[rev-vdW-DF2] SnMoSTe3 (P3m1): atomic volume = 26.3 Å^3/atom
[r²SCAN] InGaAlP3 (P3m1), +1% biaxial strain in the (0001) plane: atomic volume = 22.5 Å^3/atom
[LDA] Ni2Pt3Ge2Si3 (Cmmm), under an applied pressure of 8 GPa: atomic volume = 13.5 Å^3/atom
[MACE-MPA-0 (machine-learned potential)] In2CO (R-3m): atomic volume = 14.1 Å^3/atom
[GGA-PBE] SrInP (P-6m2): atomic volume = 27.5 Å^3/atom
[GFN1-xTB (tight binding)] hexagonal boron nitride, +1.5% (0001) biaxial strain: atomic volume = 9.4 Å^3/atom [measured: unstrained BN (P63/mmc): volume = 9.04 Å³/atom (diffraction)]
[r²SCAN] wurtzite zinc(II) selenide (P6_3mc): atomic volume = 22.8 Å^3/atom [measured: volume = 22.39 Å³/atom (diffraction)]
[GFN1-xTB (tight binding)] tin silicide (SnSi5) (Imm2): atomic volume = 23.3 Å^3/atom
[LAK] iridium platinum nickel silicide (Ir2PtNiSi4) (Pm): atomic volume = 14.2 Å^3/atom
[PET-OMat-S (machine-learned potential)] A15 PtTi3, [111] axis strained uniaxially by +1.5%: atomic volume = 16.1 Å^3/atom [measured: unstrained PtTi3 (Pm-3n): volume = 15.91 Å³/atom (diffraction)]
[GGA-PBE] ordered Mg0.5Cd0.5SnO2 (P3m1): atomic volume = 18.0 Å^3/atom
[GGA-PBEsol] GeSi5C5Sn (Pm), +1% (001) biaxial strain: atomic volume = 12.6 Å^3/atom
[PBE+U] iron nickel vanadium oxide (FeNiV2O8) (C2/m): atomic volume = 11.9 Å^3/atom
[WC] Ba2ZnWO6 (Fm-3m), -2.4% uniaxial strain along [110]: atomic volume = 13.2 Å^3/atom [measured: unstrained Ba2ZnWO6 (Fm-3m): volume = 13.37 Å³/atom (diffraction)]
[GFN1-xTB (tight binding)] ordered Sn0.25Ge0.5625Si0.1875 (Cm), -3% (100) biaxial strain: atomic volume = 24.5 Å^3/atom
[rigid-ion Morse (force field)] Si2GeO6 (C222), under an applied pressure of 10 GPa: atomic volume = 13.9 Å^3/atom